NaB(OH)4 (P21/c): theory against experiment

Volume. Calculations give 8.562 Å³/atom with PBE+D3(BJ), 8.197 Å³/atom with PET-OMAD-S+D3(BJ) (machine-learned potential) and 8.39 Å³/atom with r²SCAN+rVV10. Measurements give 8.88 Å³/atom (diffraction).